Crystal & Symmetry & Method & Result & observed \\
\hline
alpha-Cr2O3 & - & HSE06 & calculated lowest direct bandgap 4.59 eV; density 5.25 g/cm3 & density = 5.22 g/cm³ (296 K, bulk); Cr2O3 (corundum, R-3c): smallest direct gap = 3.2 eV (film, 300 K, UV-Vis-IR absorption) \\
Ra2IBr3 & Pmn21 & HSE06 & calculated lowest direct bandgap 5.03 eV & - \\
cubic Cs2InGaCl6 & Fm-3m & HSE06 & calculated lowest direct bandgap 2.99 eV & - \\
Li2MgZnP2 & I-42d & r²SCANh & calculated lowest direct bandgap 2.16 eV; density 2.75 g/cm3 & - \\
tetragonal PbSnF4 & P4/nmm & HSE06 & calculated lowest direct bandgap 4.49 eV; density 6.44 g/cm3; decomposition energy (negative if stable) 20 meV/atom & density = 6.57 g/cm³ (tetragonal, X-ray density); PbSnF4 (fluorite, Fm-3m): band gap = 3.5 eV (quenched to room temperature) \\
Li3FeN2 & Ibam & HSE06 & calculated lowest direct bandgap 3.40 eV & - \\
tetragonal SrCaCl2F2 & P4mm & HSE06 & calculated lowest direct bandgap 7.21 eV & - \\
tetragonal Cs4MnSeCl4 & P-4m2 & r²SCAN+rVV10 & calculated lowest direct bandgap 2.28 eV & - \\
cubic Tl3SbS4 & I-43m & r²SCANh & calculated lowest direct bandgap 2.35 eV; calculated band gap including spin-orbit coupling 1.84 eV; density 6.09 g/cm3; decomposition energy (negative if stable) 24 meV/atom & Tl3SbS4 (P1): density = 6.45 g/cm³ (X-ray density, X-ray diffraction) \\
triclinic (Br2)(Cl2)(ICl3) & P1 & rev-vdW-DF2 & calculated lowest direct bandgap 1.27 eV & - \\
orthorhombic FrLiMgI4 & I222 & HSE06 & calculated lowest direct bandgap 4.92 eV & - \\
Na4SnS4 & P-421c & r²SCANh & calculated lowest direct bandgap 3.28 eV; calculated band gap including spin-orbit coupling 3.28 eV; density 2.65 g/cm3; decomposition energy (negative if stable) -33 meV/atom & density = 2.637 g/cm³ (tetragonal, calculated from X-ray cell); Na4SnS4 (tetragonal, second modification): band gap = 3.25 eV \\